DFT results

crystal & space group & case & method & remark & result & measured \\
\hline
rhombohedral CuLaO₃ & - & -1.2% uniaxial strain along [11-20] & r2SCAN & - & calculated band gap 0.00 eV & - \\
Al₄PAs₂Sb & I4̄ & - & PBEsol & - & elastic constant C33 103.2 GPa; elastic constant C44 48.55 GPa; highest zone-centre vibration of the computed cell 390.2 cm⁻¹; Poisson's ratio (Hill average) 0.272; Vickers hardness (empirical estimate) 5.679 GPa; longitudinal speed of sound in a polycrystal 5.769 km/s & - \\
Sr₂SbH & P4/nmm & on the lattice of Ca2SbH & HSE12 & - & calculated band gap 1.44 eV & - \\
GaInCu₂Te₂Se₂ & Fmm2 & - & LDA & - & formation energy -0.23 eV/atom & - \\
TiSc₃N₄ & Cmmm & - & PBEsol & - & bulk modulus 235 GPa & - \\
Ga₄In₂AsP₃Sb₂ & C2 & - & HSE06 & - & formation energy -0.31 eV/atom & - \\
SnAlCuTe₄ & I4̄ & - & MACE-MPA-0 (machine-learned potential) & - & elastic constant C44 19.69 GPa; Poisson's ratio (Hill average) 0.277; longitudinal speed of sound in a polycrystal 3.007 km/s; transverse speed of sound in a polycrystal 1.670 km/s; elastic Debye temperature 174.1 K & - \\
Li₂SnF₆ (lithium hexafluorostannate) & P3̄1m & - & PBEsol & - & calculated band gap 5.17 eV & - \\
SiP & C2/m & -1.5% uniaxial strain along [010] & PET-MAD-S 1.6+D3(BJ) (machine-learned potential) & - & volume 19.9 Å³/atom & unstrained SiP (Cmc21): volume = 20.64 Å³/atom (293 K, diffraction) \\
AlGa₂P₂As & P3̄m1 & - & PET-OMat-S (machine-learned potential) & - & elastic constant C44 39.91 GPa; Poisson's ratio (Hill average) 0.300; longitudinal speed of sound in a polycrystal 5.250 km/s; transverse speed of sound in a polycrystal 2.807 km/s; elastic Debye temperature 358.2 K & - \\
GaBr2I & P63/mmc & - & HISS & - & calculated band gap 2.12 eV & - \\
BaGe₂O₅ (barium digermanate) & C2/c & - & r2SCAN & - & volume 13.0 Å³/atom & - \\
BeCd₂SeTe₂ & P3m1 & - & r2SCAN & - & mean electron effective mass 0.13 m_e & - \\
InAuNi & Imma & +2% uniaxial strain along [010] & r2SCAN & - & lowest optical phonon at the zone centre (negative if imaginary) 19.79 cm⁻¹ & - \\
Mg2CaBN3 & P63/mmc & - & PBEsol & - & volume 14.2 Å³/atom & - \\
AgAuBaGe₂ & I4̄m2 & - & SCAN+rVV10 & - & formation energy -0.54 eV/atom & - \\
MgGeTe2 & R-3m & - & PBEsol & doubtful: the gap is so narrow that the bands may be inverted & hole mass (harmonic mean over directions) 0.572 m_e & - \\
CuLaMgP₂ & P3m1 & -0.8% biaxial strain in the (11-20) plane & r2SCAN & - & lattice constant a 4.128 Å; lattice constant c 6.868 Å; density 4.700 g/cm³; mean distance to the nearest neighbour 2.564 Å; shortest distance from Cu to its first shell of neighbours 2.472 Å; longest distance from Cu to its first shell of neighbours 2.592 Å & - \\
KRbSe & P4/nmm & - & CAM-B3LYP & - & calculated band gap 5.34 eV & - \\
Pt₂V & I4/mmm & - & HSE06 & - & calculated band gap 0.00 eV & - \\
NiMo & Pmma & - & r2SCAN+rVV10 & - & density of states within about 0.2 eV of the Fermi level 0.842 states/eV per atom; mean Fermi velocity 3.384 10⁵ m/s & - \\
Pb₈SSe₃Te₄ & R3̄m & - & PBEsol & - & hole mass (harmonic mean over directions) 0.099 m_e; shear modulus (Hill average) 28.52 GPa; Young's modulus (Hill average) 71.84 GPa; elastic constant C11 86.53 GPa; elastic constant C12 24.77 GPa & - \\
AlGaInP₂As & Cm & - & PBEsol & - & Vickers hardness (empirical estimate) 5.979 GPa; longitudinal speed of sound in a polycrystal 5.455 km/s; transverse speed of sound in a polycrystal 3.052 km/s; elastic Debye temperature 357.3 K & - \\
MgZnCd2Te4 & Cm & +3% biaxial strain in the (010) plane & evGW0@PBEsol & - & calculated band gap 1.61 eV & - \\